Calculated properties

trigonal TiSi<sub>5</sub>C<sub>6</sub> (P3m1), -0.5% strain applied along the [11-20] axis by PBEsol → a-axis length 3.111 Å, unit-cell edge length c 15.46 Å, ρ 3.346 g cm⁻³, mean nearest-neighbour (NN) spacing 1.899 Å, shortest center-to-vertex distance in the Ti coordination polyhedron 1.977 Å, d<sub>max</sub> from Ti to its first coordination shell 2.060 Å
monoclinic HfVS<sub>4</sub> (C2/m) by rVV10 → D(E) averaged from about 0.2 eV below to about 0.2 eV above E<sub>F</sub> 0.495 states/eV per atom, spin polarization near E<sub>F</sub> 93.57 %, highest spin moment of any atom 1.070 μB
trigonal Cr<sub>2</sub>Ti<sub>4</sub>CN (P-3m1) by optB88-vdW → D(E) averaged from about 0.2 eV below to about 0.2 eV above E<sub>F</sub> 0.631 states/eV per atom, spin polarization near E<sub>F</sub> 2.25 %, highest spin moment of any atom 2.259 μB
tetragonal Ca<sub>2</sub>Cs<sub>3</sub>Cl<sub>7</sub> (I4/mmm) by LDA → calculated minimum vertical band gap 5.200 eV
GaInSeTe, two-dimensional crystal, in-plane ε<sub>xx</sub> = ε<sub>yy</sub> = -1.2% by LDA (remark: doubtful) → valence band maximum below the vacuum level 4.9 eV
monoclinic Ge<sub>2</sub>SiN<sub>4</sub> (Pm), +1% strain applied along the [010] axis by PET-OMAD-S (machine-learned potential) → strain energy per atom 1.324 meV per atom, σ (uniaxial, tension positive) 3.681 GPa
rhombohedral Al<sub>2</sub>GaScO<sub>6</sub> (R3), R3 site ordering, fraction of unlike pairs = 38% by PBE (remark: doubtful: it includes the strain energy of another functional's geometry) → E<sub>f</sub> -2.8 eV per atom
orthorhombic BiSbSe<sub>4</sub> (Cmmm) by PW91 (remark: doubtful: it includes the strain energy of another functional's geometry) → E<sub>f</sub> 0.0 eV per atom
GeSiO4 (Cmmm), +1.5% biaxial strain in the (001) plane, other dimensions held by GW (G0W0@PBE) → calculated minimum vertical band gap 4.534 eV
orthorhombic MgSrO<sub>2</sub> (Pnma) by PBE → E<sub>f</sub> -2.6 eV per atom
rhombohedral HgBaO<sub>2</sub> (R-3m) by PBE+D3(BJ) → stiffness matrix element C33 134.7 GPa, stiffness matrix element C44 4.31 GPa, Poisson's ratio from the Hill-averaged bulk and shear moduli 0.390, longitudinal wave speed c<sub>L</sub> in a polycrystal 3.183 km s⁻¹, transverse elastic wave velocity in the polycrystal 1.350 km s⁻¹, θ<sub>D</sub> from elastic constants 155.9 K
Al2CS (P3m1) by PET-OMAD-S (machine-learned potential) → incompressibility 98 GPa
cubic HfZrSr<sub>2</sub>O<sub>6</sub> (Fm-3m) by SCAN → calculated electronic band gap 4.1 eV
monoclinic Si<sub>2</sub>GeP<sub>4</sub> (P2<sub>1</sub>/m) by PBE → E<sub>f</sub> 0.1 eV per atom
cubic V (Im-3m), pressure: 6 GPa by r2SCAN → D(E) averaged from about 0.2 eV below to about 0.2 eV above E<sub>F</sub> 1.607 states/eV per atom, mean magnitude of the group velocity on the Fermi surface 4.277 10⁵ m/s
wurtzite InSb (P6<sub>3</sub>mc) by PBE → G<sub>VRH</sub> 19.01 GPa, E<sub>VRH</sub> 48.64 GPa, stiffness matrix element C11 64.18 GPa, stiffness matrix element C12 25.89 GPa, stiffness matrix element C13 18.85 GPa, stiffness matrix element C33 75.00 GPa; vs experimental value: InSb (F-43m): shear modulus 22.1 GPa (isotropic average of measured elastic constants); InSb (zincblende, F-43m): Young's modulus 61.9 GPa (isotropic polycrystal average)
trigonal Zn<sub>2</sub>CdS<sub>3</sub> (P3m1), -3.6% strain applied along the [1-100] axis by HSE06@PBE → calculated electronic band gap 2.3 eV
α-YbH<sub>2</sub>, +2% strain applied along the [100] axis by PBEsol (remark: without LO-TO splitting) → highest optical phonon frequency at Γ 1228 cm-1
trigonal ordered CaCl<sub>1.5</sub>Br<sub>0.5</sub> (P3m1) by PBE+D4 → mean atomic volume 29 Å³/atom
monoclinic Ni<sub>2</sub>CoWSi<sub>8</sub> (P2/m) by PBE → ρ 5.730 g cm⁻³, mean nearest-neighbour (NN) spacing 2.346 Å, a-axis length 7.152 Å, b-axis length 3.662 Å, unit-cell edge length c 7.201 Å, β (conventional cell) 116.0 deg
monoclinic Co<sub>3</sub>TiHfGeSi<sub>3</sub> (Pm), shear strain of +6.75% between the [010] and [001] directions by LAK → calculated electronic band gap 0.0 eV
TiReS2Se2 (P-6m2) by PBE+D3(BJ) → ρ 6.589 g cm⁻³, mean nearest-neighbour (NN) spacing 2.467 Å, a-axis length 3.329 Å, unit-cell edge length c 11.98 Å, average Ti-site bond length (6 nearest neighbors) 2.530 Å
trigonal TaSi<sub>3</sub>C<sub>4</sub> (P3m1) by PBEsol → mean atomic volume 11 Å³/atom
SnGeSSe, two-dimensional crystal, uniaxially strained by +2% along a shortest lattice vector, transverse dimensions unchanged by PBEsol → directional harmonic mean hole mass ⟨1/m<sub>h</sub>*⟩⁻¹ 0.232 m₀, strain energy per atom 2.397 meV per atom, σ<sub>2D</sub> (uniaxial, tensile positive) 1.899 N/m
ZnSiO3 (R32) by LDA (remark: doubtful: it includes the strain energy of another functional's geometry) → E<sub>f</sub> -2.5 eV per atom; vs experimental value: ZnSiO3 (phase not stated): formation enthalpy -1260 kJ/mol (298 K)
tetragonal NbBiCa<sub>2</sub>O<sub>6</sub> (P4/mmm) by RPBE (remark: doubtful) → D(E) averaged from about 0.2 eV below to about 0.2 eV above E<sub>F</sub> 0.137 states/eV per atom
MgHgAl4O8 (F-43m) by PBEsol → calculated minimum vertical band gap 2.372 eV
tetragonal ordered GaP<sub>0.75</sub>As<sub>0.25</sub> (P-4m2), ε<sub>biax</sub> = -2.4% in the (001) plane by LDA → lowest optical-branch frequency at the BZ center (negative for an imaginary mode) 70.80 cm-1
MgSr<sub>2</sub>Ge<sub>2</sub>O<sub>7</sub> melilite by SevenNet-0 (machine-learned potential) → E<sub>f</sub> -2.4 eV per atom
YSc2InN4 (P4mm) by PBE → calculated minimum vertical band gap 0.431 eV
beta-GaN, +2.4% biaxial (001) strain at constant perpendicular cell length by CHGNet 0.3.0 (machine-learned potential) → strain energy per atom 15.24 meV per atom, avg. in-plane stress (+ = tension) 8.020 GPa
tetragonal ZrSi<sub>5</sub>N<sub>8</sub> (I-4) by PBE → lowest optical-branch frequency at the BZ center (negative for an imaginary mode) 75.54 cm-1, average ε<sub>∞</sub> 5.437